AuBe2Ir (No. 225), (210) slab | DFT-PBE | surface energy: 1.6 J/m2
zirconium molybdate (No. 31) | DFT (r2SCAN) | electronic permittivity by r2SCAN: 3.46
CdCl6Sn (No. 149) | r2SCAN+rVV10 | computed least direct gap: 2.14 eV
Ga PKA in GaAs (ε = −2%) | VASP (LDA) | displacement threshold: 8.57 eV | energy of the Frenkel pair: 4.52 eV | barrier against return: 0.388 eV | pair's relaxation volume: -6.06 Å³
Na2ThTe3 (C2/m) | hybrid DFT (HSE06) | computed least direct gap: 2.28 eV
NaBiO3 (R3c) | hybrid DFT (HSE06) | computed band gap: 1.4 eV [experimental value: NaBiO3 (R-3): band gap 2.6 eV]
Pd3Ge-covered Pd(111) subjected to −2% strain at T = 285 °C | Our DFT code (PBE) | lowest exchange energy with the second layer: 0.19 eV | CO adsorption energy: -1.69 eV | M-CO stretch of atop CO: 435 cm⁻¹ | C-O stretch of atop CO: 2063 cm⁻¹
Ba2BeBi2 (No. 72) | r2SCAN+rVV10 | density: 6.57 g/cm³ | energy above competing phases: 81 meV/atom | cohesive energy: 3.49 eV/atom
O3SbTl (No. 163) | vdW-DF3-opt2 | magnetic moment: 0.0 μB/atom
vacancy-ordered double perovskite potassium hexachloropalladate | r2SCAN+rVV10 | density: 2.97 g/cm³ | cohesive energy: 3.04 eV/atom
Si: the Si(001) surface with 2 N and 2 H added, structure 86503f | Our DFT code (PBEsol) | energy from the start: 0.42 eV
B2BaO6Pb (No. 148) | HSE06+D3 | magnetic moment: 0.0 μB/atom
tetragonal LaVO4 (I41/amd) | DFT (r2SCAN) | magnetic moment: 0.0 μB/atom
A15 GaNb3 (No. 223) | DFT (r2SCAN) | volume: 17 Å³/atom [experimental value: volume 17.21 Å³/atom (diffraction)]
Ca2Sb2Sr (No. 164) | DFT (r2SCAN) | electronic permittivity by r2SCAN: 7.00
Be3CaCu2 (No. 191) | DFT-PBEsol | density: 4.22 g/cm³ | states at Fermi level: 0.46 per eV per atom
PdSbSc (No. 129) | r2SCAN+rVV10 | energy above competing phases: 124 meV/atom | states at Fermi level: 0.16 per eV per atom
ZnTe containing 1% CdTe, grown at 700 °C at an anion share of 0 and doped with arsenic (10^17.5 cm⁻³) and oxygen (10^17.4 cm⁻³) | Our DFT code (r2SCAN) (remark: an upper limit) | log10 of the compensating charge per cm³: 12
hexagonal 4H-SiC with Al at a doping level of 10^17 cm⁻³ (growth conditions: 1425 °C, anion share 0.8) | VASP (PBEsol with hybrid band edges) | log10 of the holes per cm³: 15.26 | log10 of the solubility per cm³: 19.04 | supersaturation: -1.26 eV
1T-titanium ditelluride | r2SCAN+D4 | volume: 28 Å³/atom [experimental value: volume 26.76 Å³/atom (diffraction)]
HfLuMgN3 (No. 44), (101) slab | DFT (r2SCAN) (remark: may be polar) | surface energy: 2.1 J/m2
F|Si4|CH3 at +1.5% strain with 17×10¹² holes per cm² | VASP (PBE, rigid bands) | Stark shift of the gap: 3 meV
AcGaGe (No. 156), (10-11) slab | DFT (r2SCAN) | surface energy: 0.8 J/m2
InORb (No. 12) | optB86b-vdW | volume: 25 Å³/atom